Calculated properties

formula  space group  system  theory  remark  result  lab value
NiPtIr2Si4  Pm, #6  -  LDA  -  density of states within about 0.4 eV of the Fermi level 0.237 states/eV per atom  -
TiSe  Pnma  neutral Se vacancy, 32-atom cell  GFN1-xTB (tight binding)  -  density of states within about 0.4 eV of the Fermi level 3.162 states/eV per atom  -
CrLaGe3  P63/mmc, #194  -  LDA  -  density of states within about 0.4 eV of the Fermi level 0.457 states/eV per atom; spin polarisation near the Fermi level -3.77 %; largest spin moment on one atom 1.240 μB  ordered moment = 1.25 μB (hexagonal BaNiO3-type, for Cr)
FeB-type ZrSi  -  W-for-Zr substitution, dopant: W, 25%  BLYP  -  density of states within about 0.4 eV of the Fermi level 0.512 states/eV per atom  -
TaNbRu5Co  Immm  Mn substituting for Nb, 1 in 4  PBE  -  density of states within about 0.4 eV of the Fermi level 1.121 states/eV per atom; net spin moment of the cell 0.271 μB; largest spin moment on one atom 1.626 μB  -
MoWTa2C4  C2, #5  -  PBEsol  -  density of states within about 0.4 eV of the Fermi level 0.529 states/eV per atom  -
Pt3Ni2Y  Cmmm, #65  -  LDA  -  density of states within about 0.4 eV of the Fermi level 0.911 states/eV per atom; largest spin moment on one atom 0.000 μB; energy of mixing from YNi5 and YPt5 in the P6/mmm structure -78.17 meV/atom  -
Si4C3Ge  P-43m, #215  P-for-Si substitution, site fraction 1/32  r2SCAN+D3(BJ)  -  density of states within about 0.4 eV of the Fermi level 0.052 states/eV per atom  -
Mo3TaS8  P-6m2, #187  -  GFN1-xTB (tight binding)  doubtful: it relaxed to a cell whose proportions differ from the given one's by over 8%  density of states within about 0.4 eV of the Fermi level 0.228 states/eV per atom; shear modulus (Hill average) 23.73 GPa; Young's modulus (Hill average) 62.33 GPa; elastic constant C11 149.8 GPa; elastic constant C12 46.37 GPa; elastic constant C13 12.63 GPa  -
FeMoP  Pnma, #62  -  PBE  -  density of states within about 0.4 eV of the Fermi level 0.803 states/eV per atom  -
C15 CuBe2  -  Pd-for-Cu substitution, dopant: Pd, 25%  PBE  -  density of states within about 0.4 eV of the Fermi level 0.184 states/eV per atom  -
PtSSe  C2/m  Sb substituting for S, 1 in 12  r2SCAN  -  density of states within about 0.4 eV of the Fermi level 0.174 states/eV per atom  -